Simulation summary

Within r²SCAN, PdPtS₂ in P4̄m2, tetragonal is found to have a volume of 18.8 Å³/atom.

SmSbSe in P4/nmm, tetragonal was studied in r²SCAN+rVV10, where its volume equals 26.0 Å³/atom.

ferropseudobrookite (iron dititanate) was studied in r²SCAN+U, where its volume equals 11.6 Å³/atom. As measured, FeTi2O5 (Cmcm) has a volume of 11.62 Å³/atom (diffraction).

Within r²SCAN, HfAs₂O₆F₂ in P3̄, trigonal is found to have a volume of 15.8 Å³/atom.

PtOF2 in P21/m was studied in r²SCAN+D4, where its volume equals 12.6 Å³/atom.

Within r²SCAN+rVV10, CaCuBi in P6₃/mmc, hexagonal (spin-unpolarized) is found to have a volume of 24.4 Å³/atom.

Within r²SCAN+rVV10, GdClF in R3m, rhombohedral is found to have a volume of 20.4 Å³/atom.

manganese hexafluorozirconate in R3̄, rhombohedral was studied in r²SCAN+U, where its volume equals 16.4 Å³/atom.